Within PET-OMat-S (machine-learned potential), GeSi4C5 [Cm] (remark: without LO-TO splitting) is found to have a highest zone-center phonon frequency of 955 cm⁻¹.
Within DFT (PBEsol), YNbCoAu intermetallic [Amm2] (pressure: 6 GPa) is found to have a mean Fermi velocity of 3.394 10⁵ m/s.
InSb3S6 [R3m] was studied in PET-OMAD-S+D3(BJ) (machine-learned potential), where its lowest optical phonon at the zone centre (negative if imaginary) equals 29.27 cm⁻¹.
PtCoNi2Ge2Si2 [Pm] ((010) biaxial strain, ε = -0.5%) was studied in r2SCAN meta-GGA, where its density of states within about 0.2 eV of the Fermi level equals 0.276 states/eV per atom.
Within DFT-LDA, titanium diselenide [P42/nmc] is found to have a density of states within about 0.2 eV of the Fermi level of 0.475 states/eV per atom.
Within HSE06 hybrid DFT, HfV3O8 (hafnium vanadium oxide) [Immm] is found to have a net magnetic moment of 0.25 μB per atom.
Within DFT (PBE), HfWZr2Si4 [Pm] is found to have a density of states within about 0.2 eV of the Fermi level of 0.530 states/eV per atom.
Na3Cl2Br [Immm] was studied in DFT (PBE), where its volume equals 24.4 Å³ per atom.
CdSn4S5 (cadmium tin sulfide) [I4/mmm] ((001) biaxial strain, ε = +0.75%) was studied in DFT (PBEsol), where its volume equals 23.4 Å³ per atom.
Within DFT-LDA, an isolated sheet of molybdenum diselenide (+2.4% in-plane uniaxial strain perpendicular to the shortest lattice vector) is found to have a lowest optical phonon at the zone centre (negative if imaginary) of 168.7 cm⁻¹.
cubic SrSnO3 [Pm-3m] (at 8 GPa) was studied in r2SCAN meta-GGA, where its volume equals 12.9 Å³ per atom. Experimentally, SrSnO3 (Pnma) at ambient pressure has a volume of 13.13 Å³/atom (diffraction).
boron subphosphide [R-3m] ((10-10) biaxial strain, ε = +1%) was studied in revPBE+D3(BJ), where its calculated band gap equals 2.53 eV. When unstrained B6P (rhombohedral, R-3m) is measured, the band gap is 3.4 eV (298 K, indirect).
Zr2Rh4AlPb intermetallic [R-3m] was studied in PET-OMAD-S (machine-learned potential), where its volume equals 16.5 Å³ per atom.
Within PET-OMat-S (machine-learned potential), Ga4NPAs2 [Cm] is found to have a volume of 19.6 Å³ per atom.
Within LAK, Na2MgSe2 (sodium magnesium selenide) [Ibam] (uniaxial strain ∥ [001]: +2.4%, transverse dimensions constant) (remark: doubtful) is found to have a hole mass (harmonic mean over directions) of 0.731 m_e.
Within SevenNet-0 (machine-learned potential), strontium zirconate [Imma] is found to have an energy relative to the Pm-3m structure of -49.27 meV/atom.